SCAN0 gives wurtzite GaP (space group P63mc) (biaxially strained by +3.6% in the (10-10) plane, cell otherwise fixed) a computed minimum direct band gap of 2.805 eV. Experimentally, GaP (wurtzite, P63mc) has a band gap of 2.13 eV (nanostructure, 4 K).
HSE06 predicts that AlCo2Ge2 (space group P-3m1) (biaxially strained by +2% in the (0001) plane, cell otherwise fixed) has a softest optical mode frequency at q = 0 (negative if unstable) of 129.9 cm⁻¹.
r2SCAN predicts that Hf3VN4 (space group Pmmm) (on the lattice of Hf3TiN4) has a mean distance to the closest neighbouring atom of 2.219 angstrom and a mean bond length between the V site and its 6 nearest neighbours of 2.230 angstrom.
HSE06+D3(BJ) gives LiS2Sb (space group Pnma) an E_f of -0.87 eV/atom.